{"compound": "SrWN3", "space_group": "P1", "method": "r2SCAN", "mean atomic volume [Å3/atom]": 14.4}
{"compound": "Ag2GeTeS2", "space_group": "Cc", "method": "r2SCAN", "mean atomic volume [Å3/atom]": 25.0}
{"compound": "Mn2Fe3Ga3", "space_group": "Cm", "method": "r2SCAN", "mean atomic volume [Å3/atom]": 13.1}
{"compound": "Ti4Co4Si7", "space_group": "I4/mmm", "method": "r2SCAN", "mean atomic volume [Å3/atom]": 12.6}
{"compound": "ZnMn3O7", "space_group": "R-3", "method": "r2SCAN", "mean atomic volume [Å3/atom]": 10.6}
{"compound": "MoRu", "space_group": "Cmmm", "method": "r2SCAN", "mean atomic volume [Å3/atom]": 14.6}
{"compound": "Sc3As2", "space_group": "Pnma", "method": "r2SCAN", "mean atomic volume [Å3/atom]": 20.6, "expt.": "volume 20.49 Å³/atom (diffraction)"}
{"compound": "MgBe2Se3", "space_group": "Fdd2", "method": "r2SCAN", "mean atomic volume [Å3/atom]": 19.9}
{"compound": "gamma-orthorhombic boron", "method": "r2SCAN", "mean atomic volume [Å3/atom]": 7.0, "expt.": "B (R-3m): volume 7.32 Å³/atom (diffraction)"}
{"compound": "Ru7IrO16", "space_group": "Immm", "method": "r2SCAN", "mean atomic volume [Å3/atom]": 10.5}
{"compound": "V2RuPt", "space_group": "Cmmm", "method": "r2SCAN", "mean atomic volume [Å3/atom]": 13.8}
{"compound": "CaFeO(AsO4)", "space_group": "P212121", "method": "HSE06", "mean atomic volume [Å3/atom]": 12.7}
{"compound": "BaLa4Ag5", "space_group": "P4/mmm", "method": "revTPSS", "mean atomic volume [Å3/atom]": 27.9}
{"compound": "theta-Al2O3", "space_group": "C2/m", "method": "r2SCAN+rVV10", "mean atomic volume [Å3/atom]": 9.3, "expt.": "volume 9.37 Å³/atom (diffraction)"}
{"compound": "Sc2Fe", "space_group": "I4/mcm", "system": "non-spin-polarized", "method": "r2SCAN", "mean atomic volume [Å3/atom]": 18.4}
{"compound": "CaSc2H7", "space_group": "I4/mmm", "method": "r2SCAN", "mean atomic volume [Å3/atom]": 9.1}
{"compound": "MgCuAs", "space_group": "P4/nmm", "method": "r2SCAN", "mean atomic volume [Å3/atom]": 16.4, "expt.": "volume 16.31 Å³/atom (diffraction)"}
{"compound": "Li4Ni3Co(PO4)4", "space_group": "Pm", "method": "r2SCAN+U", "mean atomic volume [Å3/atom]": 9.9}
{"compound": "indium gallium zinc oxide", "space_group": "R3m", "method": "r2SCAN", "mean atomic volume [Å3/atom]": 11.6}
{"compound": "YRh3B2", "space_group": "P6/mmm", "system": "no spin", "method": "r2SCAN", "mean atomic volume [Å3/atom]": 13.1}
{"compound": "La3ScO6", "space_group": "R-3", "method": "HSE06", "mean atomic volume [Å3/atom]": 16.4}
{"compound": "KCrV2O7", "space_group": "P2/c", "method": "HSE06", "mean atomic volume [Å3/atom]": 12.1}
{"compound": "c-silicon", "method": "r2SCAN+rVV10", "mean atomic volume [Å3/atom]": 20.1, "expt.": "volume 20.02 Å³/atom (diffraction)"}
{"compound": "Li4Sr3Ge2N6", "space_group": "C2/m", "method": "r2SCAN", "mean atomic volume [Å3/atom]": 12.9, "expt.": "volume 12.94 Å³/atom (diffraction)"}